Computed values

When Ni2Rh5Re (I4/mmm) is calculated with DFT (PBEsol), the D(E) averaged from about 0.2 eV below to about 0.2 eV above E_F is 1.207 states/eV per atom, the near-E_F spin polarization is -10.07 % and the maximum spin magnetic moment on a single atom is 0.251 μ_B.

As measured, NpSe (Fm-3m) has an ordered moment of 1.3 μB (for Np). When CsCl-type NpSe is calculated with r2SCAN meta-GGA, the D(E) averaged from about 0.2 eV below to about 0.2 eV above E_F is 1.663 states/eV per atom, the ⟨v_F⟩ is 1.120 10⁵ m/s, the near-E_F spin polarization is 96.81 % and the maximum spin magnetic moment on a single atom is 4.489 μ_B.

When Zn2Pd (C2/m) is calculated with r2SCAN meta-GGA, the mean bond length between the Zn site and its 12 nearest neighbours is 2.706 Å.

When CaBaPCl (R3m) is calculated with r2SCANh, the calculated E_g (direct) is 2.268 eV.

We ran GW (G0W0@r2SCAN) on C2N4O4Se3 (C2/c) and found that its calculated E_g (direct) is 2.895 eV.

We ran r2SCAN meta-GGA on PtPd2Al (Fmmm) (+2% uniaxial strain along [100]) and found that its D(E) averaged from about 0.2 eV below to about 0.2 eV above E_F is 0.512 states/eV per atom, its total energy per atom referenced to zero strain is 0.744 meV per atom and its axial stress under uniaxial loading (tensile positive) is 0.833 GPa.

When CrVNb3N5 (R3m) is calculated with HSE06 hybrid DFT, the magnetic moment per atom is 0.44 μB/atom.

We ran WC on wurtzite HgTe (remark: doubtful: it includes the strain energy of another functional's geometry) and found that its energy difference ΔE with respect to the P63/mmc phase is -135.5 meV per atom.

We ran r2SCAN+rVV10 on CTe2 (P63/mmc) and found that its calculated band-gap energy is 0.00 eV.

We ran r2SCAN meta-GGA on Y4P3Bi (Cmmm) and found that its mean atomic volume is 24.9 Å3/atom.

We ran DFT (PBEsol) on Ga3IrHf2 (R-3m) and found that its ΔH_f is -0.59 eV atom⁻¹.

When Sc5As4Te (Immm) is calculated with vdW-DF, the D(E) averaged from about 0.2 eV below to about 0.2 eV above E_F is 0.229 states/eV per atom.